According to LDA, Ti₂BC (space group Cmcm) has a calculated band gap of 0.00 eV.
According to HSE06, perovskite CdSnO₃ has a calculated band gap of 2.61 eV. Measurements on CdSnO3 (Pnma) find an optical gap of 3.0 eV (at an unstated temperature).
At the HSE06 level, Ge2NbOF7 (space group P21) shows a calculated band gap of 4.56 eV.
At the HSE06 level, BaCu₂SnSe₄ (space group Ama2) shows a calculated band gap of 1.57 eV. Experimentally, it has a band gap of 1.8 eV.
According to HSE06, MgSeO₄·2H₂O (space group R3) has a calculated band gap of 6.03 eV.
At the r²SCAN+rVV10 level, Sc₄Zr₉S₂₄ (space group P-3m1) shows a calculated band gap of 0.28 eV.
At the r2SCAN level, Ca₅Si₄B₃₀ (space group Amm2) shows a calculated band gap of 0.00 eV.
According to HSE06, RbLi₂Bi₃Se₆ (space group C2/m) has a calculated band gap of 1.69 eV.